Computed values

- HgCdSSe [#156], -0.8% axial strain in the [0001] direction: GGA-PBEsol volume 26.8 Å³ per atom
- holmium diboride [#191], (0001) plane strained biaxially by +1%: GGA-PBE volume 12.0 Å³ per atom [expt.: unstrained HoB2 (P6/mmm): volume = 11.85 Å³/atom (diffraction)]
- sodium antimonide NaSb [#14]: optB88-vdW volume 30.0 Å³ per atom [expt.: volume = 29.80 Å³/atom (diffraction)]
- lithium copper bismuth oxide LiCu4BiO4 [#5]: GGA-PBEsol volume 13.2 Å³ per atom
- yttrium scandium indium nitride Y3Sc2InN6 [#8]: PET-OMat-S (machine-learned potential) volume 13.4 Å³ per atom
- strontium hafnium lead oxide Sr2HfPbO6 [#225], 3 GPa: LDA volume 13.8 Å³ per atom
- Zn5S3SeTe [#20]: Stillinger-Weber (force field) volume 22.1 Å³ per atom
- zinc-blende indium monophosphide [#216], (110) plane strained biaxially by -1.2%: GGA-PBE volume 25.9 Å³ per atom [expt.: unstrained InP (F-43m): volume = 25.41 Å³/atom (diffraction)]
- indium gallium oxide InGaO3 [#148], -1.5% axial strain in the [11-20] direction: GGA-PBE volume 11.6 Å³ per atom [expt.: unstrained InGaO3 (P63/mmc): volume = 11.42 Å³/atom (diffraction)]
- ZrHfSSe3 [#156], (0001) plane strained biaxially by +1.5%: PET-OMAD-S+D3(BJ) (machine-learned potential) volume 22.4 Å³ per atom
- zinc-blende GaSb [F-43m], -3% uniaxial strain along [111]: rev-vdW-DF2 volume 29.7 Å³ per atom
- body-centered cubic lanthanum metal: PET-OMat-S (machine-learned potential) volume 38.5 Å³ per atom [expt.: La (Fm-3m): volume = 37.13 Å³/atom (diffraction)]
- HfMn6Sn6 intermetallic [#191], (0001) plane strained biaxially by +0.75%: PET-OMat-S (machine-learned potential) volume 17.8 Å³ per atom
- tetragonal perovskite barium titanium oxide, -1% axial strain in the [001] direction: rigid-ion Morse (force field) (remark: doubtful) volume 12.8 Å³ per atom [expt.: unstrained BaTiO3 (P4mm): volume = 12.86 Å³/atom (diffraction)]
- LaAlO3 [P3m1]: r²SCAN+rVV10 volume 13.2 Å³ per atom [expt.: LaAlO3 (Pm-3m): volume = 11.08 Å³/atom (diffraction)]
- barium titanium tin oxide Ba2TiSnO6 [#123], 4 GPa: GGA-PBEsol volume 13.0 Å³ per atom